Simulation summary

Calculations on Au3RbSi (R3m, no. 160) (biaxially strained by +1.5% in the (11-20) plane) with DFT (r2SCAN) yield a volume of 23.8 Å³ per atom.

Calculations on CdO2Sr (P3121, no. 152) with DFT (r2SCAN) yield a volume of 17.9 Å³ per atom.

With SevenNet-0 (machine-learned potential), we obtain for CdHgSSe3Zn2 (Cm, no. 8) a formation energy of -0.56 eV per atom.

Calculations on NbWMo2Si8 (P4/mmm) with DFT (PBEsol) (remark: without LO-TO splitting) yield a highest zone-center phonon of 432 cm⁻¹.

Calculations on Ag3BiCd2O6 (C2/m, no. 12) (biaxially strained by -2% in the (010) plane) with DFT (r2SCAN) yield a lowest optical phonon at the zone centre (negative if imaginary) of 35.22 cm⁻¹.

Calculations on HfZn3 (P63/mmc, no. 194) with DFT (r2SCAN) yield a volume of 15.6 Å³ per atom.

Calculations on MgN2Ta (I41/amd, no. 141) with MN15-L yield a density of states within about 0.2 eV of the Fermi level of 0.197 states/eV per atom.

With BEEF-vdW, we obtain for MgO5Ti2 (Pmmn, no. 59) a volume of 12.6 Å³ per atom. In the lab, MgO5Ti2 (Cmcm) shows a volume of 11.37 Å³/atom (diffraction).

Calculations on VNb2 (I4/mmm) with hybrid DFT (HSE06) yield a volume of 16.3 Å³ per atom.

Calculations on CaGa2Sr3 (P4/mmm, no. 123) with DFT (r2SCAN) yield a resistivity times mean free path, ρλ (along c) of 22.90 10⁻¹⁶ Ω m².

Calculations on Cd3HgSe3Te3Zn2 (Cm, no. 8) with r2SCAN+SOC yield a formation energy of -0.58 eV per atom.

With DFT (PBEsol), we obtain for γ-CMo (P-6m2, no. 187) a bulk modulus of 373 GPa.

With r2SCAN+D3(BJ), we obtain for Hf2ZrS2Se4 (C2/m) (-3% biaxial strain in the (001) plane, other dimensions held) a lowest optical phonon at the zone centre (negative if imaginary) of 58.62 cm⁻¹.

Calculations on CaAl3Zn (I4mm) with LAK yield a density of states within about 0.2 eV of the Fermi level of 0.190 states/eV per atom.

Calculations on SiTa2 (I4/mcm, no. 140) (uniaxial strain ε = +1.2% along [100]) with MACE-MPA-0 (machine-learned potential) yield a volume of 16.3 Å³ per atom.

With r2SCAN+D3(BJ), we obtain for BiPTl2 (I-42d, no. 122) a formation energy of 0.21 eV per atom.